Computed values

compound  symmetry  case  functional  result  lab value
3R-MoSe2  R3m  neutral Mo interstitial, 36-atom cell  HSEsol  calculated widest gap near the Fermi level 0.399 eV; calculated gap between filled and empty levels 0.392 eV  MoSe2 (R3m): optical gap 1.54 eV (nanostructure, 1 layer, photoluminescence)
ordered MgS$_{0.5}$Te$_{0.5}$  P3m1, No. 156  -  DFT (LDA)  calculated widest gap near the Fermi level 1.252 eV; calculated gap between filled and empty levels 1.252 eV  -
Sc$_{2}$InAlN$_{4}$ (scandium indium aluminum nitride)  I$\bar{4}$m2, No. 119  -  hybrid DFT (HSE06)  calculated widest gap near the Fermi level 2.600 eV; calculated gap between filled and empty levels 2.600 eV  -
α-MoCl$_{3}$  -  -  B3LYP  calculated widest gap near the Fermi level 3.362 eV; calculated gap between filled and empty levels 3.362 eV; largest spin moment on one atom 1.922 μB  -
In$_{2}$CTe  R3m, No. 160  neutral Te vacancy defect, cell size N$_{atoms}$ = 28  PBE+D3  calculated widest gap near the Fermi level 0.255 eV; calculated gap between filled and empty levels 0.255 eV  -
In$_{4}$AlGaN$_{6}$ (indium aluminum gallium nitride)  Cm, No. 8  neutral In vacancy defect (site 1 of 4), cell size N$_{atoms}$ = 36  hybrid DFT (HSE06)  calculated widest gap near the Fermi level 0.595 eV; calculated gap between filled and empty levels 0.595 eV; net spin moment of the cell 3 μB; largest spin moment on one atom 0.617 μB  -
Ba$_{2}$TiSnO$_{6}$ (barium titanium tin oxide)  Amm2, No. 38  -  DFT (r2SCAN)  calculated widest gap near the Fermi level 2.792 eV; calculated gap between filled and empty levels 2.792 eV  -
Be$_{3}$ZnO$_{4}$ (beryllium zinc oxide)  I$\bar{4}$2m, No. 121  neutral Zn vacancy defect, +0.5% biaxial strain in the (001) plane, 32-atom supercell  PBE0@PBE  calculated widest gap near the Fermi level 3.725 eV; calculated gap between filled and empty levels 2.693 eV; net spin moment of the cell 2 μB; largest spin moment on one atom 0.287 μB  -
LaCuOS  P4/nmm, No. 129  As substituting for S, 1 out of 8  DFT (r2SCAN)  calculated widest gap near the Fermi level 1.761 eV; calculated gap between filled and empty levels 0.000 eV  undoped LaCuOS (P4/nmm): band gap 3.1 eV (298 K)
CdInGaSe4  I-4  Sn substituting for Ga, 1 in 5  r2SCANh  calculated widest gap near the Fermi level 1.166 eV; calculated gap between filled and empty levels 0.136 eV; largest spin moment on one atom 0.097 μB  -
Ti$_{2}$Si$_{3}$C$_{5}$  R3m, No. 160  P substituting for Si (site 2 of 3), doped with 11.1% phosphorus  mBJ  calculated widest gap near the Fermi level 1.196 eV; calculated gap between filled and empty levels 0.000 eV  -
LiGe$_{2}$N$_{3}$  Cmc2$_{1}$, No. 36  O substituting for N (4-fold site), 1 out of 18  DFT-PBEsol  calculated widest gap near the Fermi level 2.485 eV; calculated gap between filled and empty levels 0.000 eV  undoped LiGe2N3 (Cmc21): band gap 3.9 eV (powder, diffuse reflectance)
rock-salt CaSe  Fm-3m  -  HSE06@PBE  calculated widest gap near the Fermi level 3.161 eV; calculated gap between filled and empty levels 3.161 eV  band gap 3.85 eV (NaCl type, single crystal, 2 K, indirect, X conduction band to Γ valence band)
Ba$_{2}$AlTaO$_{6}$ (barium aluminum tantalum oxide)  P4/mmm, No. 123  Si substituting for Al, 1 out of 4  DFT-PBE  calculated widest gap near the Fermi level 1.283 eV; calculated gap between filled and empty levels 0.000 eV  -
AlBN$_{2}$  P3m1, No. 156  neutral B-on-Al antisite defect (site 2 of 2), -2% biaxial strain in the (0001) plane of the ordered structure, 32-atom supercell  DFT (r2SCAN)  calculated widest gap near the Fermi level 4.106 eV; calculated gap between filled and empty levels 4.106 eV  -
SiO$_{2}$  P2$_{1}$3, No. 198  neutral Si vacancy defect (site 1 of 2), cell size N$_{atoms}$ = 24  hybrid DFT (HSE06)  calculated widest gap near the Fermi level 3.684 eV; calculated gap between filled and empty levels 2.547 eV; net spin moment of the cell 4 μB; largest spin moment on one atom 0.752 μB  undoped SiO2 (amorphous, fused silica): band gap 9.0 eV (298 K)